InSbO4 [Cmmm]; HSE06 hybrid DFT; calculated minimum vertical gap between the valence and conduction bands 2.52 eV; bandgap calculated with spin–orbit coupling (SOC) 2.53 eV
Bi2Ca2Se5 [P-3m1, trigonal]; HSE06 hybrid DFT; atomic volume 29 Å^3/atom
Pr2SiP [Cmcm, orthorhombic]; r2SCAN meta-GGA; atomic volume 26 Å^3/atom
chalcopyrite CdSiAs2 [I-42d]; evGW0 from r²SCAN; minimum vertical QP gap in eigenvalue-only self-consistent GW with fixed W (evGW0) 1.61 eV [experiment: band gap 1.55 eV]
(11-20)-oriented BaMg6O17P4 surface [R-3m, rhombohedral]; r2SCAN meta-GGA; ionisation energy 6.4 eV
NbFeTe3 [P2_1/m, monoclinic]; r²SCAN+rVV10; atomic volume 27 Å^3/atom
(151)-oriented Al3ZnTi2 surface [Cmmm, orthorhombic]; r2SCAN meta-GGA; work function φ 4.2 eV
(001)-oriented ZrMg2 surface [C2/m, monoclinic]; r2SCAN meta-GGA; non-dissociative H2O adsorption energy with the r2SCAN functional -0.57 eV
Ni7Bi16SrO48 [C2/m, monoclinic]; r²SCAN+U (remark: the magnetic order is undecided); magnetic moment 0.0 μB/atom
ScLiO2 [I4_1/amd, tetragonal]; HSE06 hybrid DFT; calculated minimum vertical gap between the valence and conduction bands 5.86 eV; D_calc 3.43 g cm⁻³; energy above the convex hull of competing phases -62 meV atom⁻¹
ZnCd2Se2S [Cmc2_1, orthorhombic], Mg in an interstitial position; r²SCAN+rVV10; ΔM_tot of the cell on adding one Mg atom 0.00 μ_B
Sn9Pd13 [P3_121, trigonal]; r2SCAN meta-GGA; calculated electronic band gap 0.0 eV